| Compound | Symmetry | System | measured | Functional | Remark | Average volume per atom [Å^3/atom] |
|---|---|---|---|---|---|---|
| Ca₆Ga₂O | Fm3̄m | - | - | vdW-DF3-opt1 | - | 24.7 |
| In3As2Sb | P-3m1 | -1.2% uniaxial strain along [0001] | - | r²SCAN | - | 24.6 |
| Cu₂SiSe₄ | I4̄2m | (110) biaxial strain, ε = +1.6% | - | GGA-PBEsol | - | 21.4 |
| AgYF₄ | P4/mmm | - | - | PET-MAD-S 1.6+D3(BJ) (machine-learned potential) | - | 14.0 |
| HfZrMoSe6 | R3 | - | - | DFT-LDA | doubtful | 21.2 |
| C₇H₅F₂NO | P2₁ | under 2 GPa pressure | C7H5F2NO (P21) at ambient pressure: volume = 10.34 Å³/atom (123 K, diffraction) | r2SCAN+D3(BJ) | - | 8.8 |
| Ni3In2Se2 | R-3m | -0.5% uniaxial strain along [1-100] | - | PET-OMAD-S (machine-learned potential) | - | 16.6 |
| Y₂InGa₂N₅ | I4mm | - | - | r²SCAN | - | 12.5 |
| ordered Sr₀.₅Ca₀.₅SO₄ | R3̄ | - | - | r²SCAN | - | 12.9 |
| ordered Ag₂GeS₂Te₀.₅Se₀.₅ | Cm | (001) biaxial strain, ε = +2% | - | GGA-PBEsol | - | 24.0 |
| C₆H₈N₁₀O₁₀ | P1̄ | - | volume = 10.11 Å³/atom (173 K, diffraction) | r2SCAN+D3(BJ) | - | 9.8 |
| Ag₄Cu₅Al₃ | P3m1 | - | - | MACE-MPA-0 (machine-learned potential) | - | 14.7 |